When Ca₂Rh₃Zn in R3̄m, No. 166 (+1% uniaxial strain along [0001]) is calculated with PBEsol, the V/N is 17.4 Å3/atom.
We ran r2SCAN on Zr2TiGa3 in P4/mmm and found that its V/N is 17.8 Å3/atom.
When Hg₂MgTe₆Zn₃ in Pmm2, No. 25 (at 2 GPa) is calculated with PBEsol+D3, the V/N is 29.6 Å3/atom.
When C₄H₁₅B₁₁Br₆Ge in P1̄, No. 2 is calculated with r2SCAN+D3(BJ), the V/N is 13.3 Å3/atom.
When AgCu₅ in P6̄2m, No. 189 is calculated with HISS, the V/N is 13.0 Å3/atom.
When InKP₂S₇ in C2, No. 5 is calculated with PET-OMat-S (machine-learned potential), the V/N is 26.8 Å3/atom. Experiment gives it a volume of 24.74 Å³/atom (diffraction).
We ran r2SCAN on Cr₃Mo₃Si₂ in R3̄, No. 148 (at 7.5 GPa) and found that its V/N is 12.6 Å3/atom.
We ran r2SCAN on rhombohedral In₂O₃ and found that its V/N is 12.8 Å3/atom. Measurements on it find a volume of 12.61 Å³/atom (diffraction).
We ran PET-OMat-S (machine-learned potential) on La₆MoO₁₂ in R3̄, No. 148 and found that its V/N is 16.2 Å3/atom.
When OTi₆ in P3̄1c, No. 163 (+1% biaxial strain in the (0001) plane) is calculated with r2SCAN, the V/N is 15.5 Å3/atom. Experiment gives unstrained OTi6 (P-31c) a volume of 15.49 Å³/atom (diffraction).
We ran r2SCAN on Ir₃La₄Si in Pmm2, No. 25 (at 3 GPa) and found that its V/N is 23.8 Å3/atom.
We ran PET-OMat-S (machine-learned potential) on CuHfMnRh in P4̄2m, No. 111 and found that its V/N is 15.5 Å3/atom.
When BaMg₂O₇Si₂ in C2/c, No. 15 (+1.5% biaxial strain in the (001) plane) is calculated with HSE06, the V/N is 13.6 Å3/atom. In experiments on unstrained BaMg2O7Si2 (C2/c), the volume is 13.19 Å³/atom (diffraction).
We ran MACE-MPA-0+D3(BJ) (machine-learned potential) on LiMoO₄Rb in P31c, No. 159 (+0.5% biaxial strain in the (0001) plane) and found that its V/N is 18.5 Å3/atom.
When IrRbS₂ in P3̄m1, No. 164 is calculated with r2SCAN, the V/N is 21.5 Å3/atom.
We ran LAK on Al₂IrMg₄Pt in P6̄m2, No. 187 and found that its V/N is 17.7 Å3/atom.
We ran PET-MAD-S 1.6+D3(BJ) (machine-learned potential) on C₁₈H₄Br₄N₄S₄ in P1̄, No. 2 (at 2 GPa) and found that its V/N is 12.9 Å3/atom.
We ran rVV10 on C₆H₅ClN₂ in P1̄, No. 2 (at 2 GPa) and found that its V/N is 10.2 Å3/atom. When C6H5ClN2 (P-1) at ambient pressure is measured, the volume is 12.61 Å³/atom (123 K, diffraction).
We ran MACE-MPA-0 (machine-learned potential) on As₂BaMn₂ in I4/mmm, No. 139 (-2% biaxial strain in the (100) plane) and found that its V/N is 19.9 Å3/atom.
We ran r2SCAN-L on GeNi₃Ru₃Si₅ in P4mm, No. 99 and found that its V/N is 12.7 Å3/atom.
When CO₂-III in Cmce, No. 64 (at 4 GPa) is calculated with PBEsol+D3, the V/N is 11.0 Å3/atom. Experiment gives CO2 (Pa-3) at ambient pressure a volume of 14.82 Å³/atom (150 K, diffraction).
When SrCaPd2Al4Si2 in C2 is calculated with PBEsol, the V/N is 18.7 Å3/atom.
When Al₃Pt in P6₃/mmc, No. 194 is calculated with PET-MAD-S 1.6 (machine-learned potential), the V/N is 15.8 Å3/atom.
We ran PBEsol on CrMn₆Nb₅ in Immm, No. 71 and found that its V/N is 13.4 Å3/atom.